Computed values

Ag3AsO4 (space group P-43n, no. 218)
functional: SevenNet-l3i5 (machine-learned potential)
mean atomic volume: 15.2 Å^3/atom
experiment: volume = 14.31 Å³/atom (diffraction)

ordered ZnTe0.5S0.5 (space group P-4m2, no. 115)
functional: Stillinger-Weber (force field)
mean atomic volume: 24.2 Å^3/atom

Hf3Si3N8 (space group Imm2, no. 44)
functional: PET-MAD-S 1.6 (machine-learned potential)
mean atomic volume: 11.1 Å^3/atom

NbW2CrP2 (space group P4mm, no. 99)
functional: r²SCAN
mean atomic volume: 14.5 Å^3/atom

Bi2Te2S (space group R3m, no. 160)
functional: PBE+D3(BJ)
mean atomic volume: 30.5 Å^3/atom
experiment: Bi2Te2S (R-3m): volume = 32.29 Å³/atom (diffraction)

ordered Si0.5Ge0.5 (space group Fm-3m, no. 225)
functional: r²SCAN
mean atomic volume: 17.6 Å^3/atom

ordered Hf0.5Ti0.5NCl (space group P21/m, no. 11)
functional: MACE-MPA-0+D3(BJ) (machine-learned potential)
mean atomic volume: 18.0 Å^3/atom

Nowotny–Juza LiZnP
functional: MACE-MPA-0 (machine-learned potential)
mean atomic volume: 15.9 Å^3/atom
experiment: volume = 16.08 Å³/atom (diffraction)